Calculated properties

At the r²SCAN+rVV10 with independent particles and HSE06's gap, where absorption reaches 1 per μm level, monoclinic NaHS (sodium hydrosulfide) [P2₁/m] (gap: HSE06, wavelength: 589, thickness: 500) shows an absorption onset (α = 1 μm⁻¹) of 4.53 eV.
At the r²SCAN+rVV10 level, rhombohedral CdPO₃F [R-3] shows a heat of formation of -2.24 eV per atom.
At the r2SCAN level, hexagonal U₃TiGe₅ [P6₃/mcm] shows a total magnetic moment per atom of 0.24 μB/atom.
At the r2SCAN level, tetragonal SrHfN₂ [P4/nmm] shows a density of 7.33 g cm⁻³ and a cohesive energy per atom of 6.05 eV per atom.
At the r²SCAN+U level, orthorhombic CuNiF₄ [Cmmm] shows a density of 4.78 g cm⁻³ and an energy above the lowest-energy combination of other phases of 40 meV/atom.
According to PBEsol+DMFT on the frontier bands at 600 K with U = 4.3 eV and J = 0.51 eV, paramagnetic, cubic MgTi₂O₄ [Fd-3m] (u: 4.3, j: 0.51, kelvin: 600) has a paramagnetic gap from DMFT on the frontier bands of 0.0 eV, a m*/m_band (DMFT on the frontier bands) of 2.5, a frontier-band DFT+DMFT Sommerfeld constant per formula unit of 25.0 mJ/(mol K²), a single-axis long-lived local moment of the paramagnetic phase with the frontier bands treated in DMFT of 0.5 μ_B and an instantaneous m_loc along one axis (DMFT, frontier bands) of 1.01 μ_B.
At the r2SCAN level, tetragonal Ba₃Tb₂O₅Cl₂ [I4/mmm] shows a density of 5.94 g cm⁻³ and an energy above the lowest-energy combination of other phases of 4 meV/atom.
At the r²SCAN+rVV10 level, hexagonal lanthanum oxysulfide shows a heat of formation of -3.50 eV per atom. As measured, La2O2S (P-3m1) has a formation enthalpy of -1724 kJ/mol (powder, average of compiled experimental values).
At the PBE level, monoclinic AgVP₂Se₆ [C2] shows a cell volume per atom of 27.1 Å3/atom. When it is measured, the volume is 23.35 Å³/atom (diffraction).
At the r2SCAN level, orthorhombic CsRu₂O₅F [Imma] shows a density of 5.44 g cm⁻³, an energy above the lowest-energy combination of other phases of 67 meV/atom, a cohesive energy per atom of 4.56 eV per atom and a DOS at E_F of 0.15 per eV per atom.
According to vdW-DF3-opt2, rhombohedral Cs₂O (cesium oxide) [R-3m] has a computed ΔE (lowest direct gap − fundamental gap, free-standing 1L) of 0.40 eV, a monolayer ionization potential of 2.24 eV, a vacuum level offset ΔE_vac between the two sides of an isolated layer of 0.00 eV, a computed band gap increase from bulk to freestanding monolayer of -0.44 eV and a net magnetic moment per unit area of a freestanding monolayer of 0 μB per nm².
According to vdW-DF3-opt2, tetragonal HoPt₄Au₂Hg [I4/mmm] has a cell volume per atom of 17.3 Å3/atom.
At the GW (G₀W₀@r²SCAN) level, Sb2Se2S [Pnma] (start: r²SCAN) shows a computed bandgap energy of 1.61 eV. Experimentally, Sb2Se2S (alloy, Pnma) has a band gap of 1.25 eV (nanostructure, optical absorption).
According to PBE, UN2 [Fm-3m] has a cell volume per atom of 12.2 Å3/atom. In the lab, it shows a volume of 12.40 Å³/atom (diffraction).
According to r2SCAN, rhombohedral Ba₃Sb₄O₁₃ [R3m] has a density of 6.11 g cm⁻³, an energy above the lowest-energy combination of other phases of 157 meV/atom and a cohesive energy per atom of 4.68 eV per atom.
At the r2SCAN level, orthorhombic WFeAl₄ [F222] shows a cell volume per atom of 14.4 Å3/atom.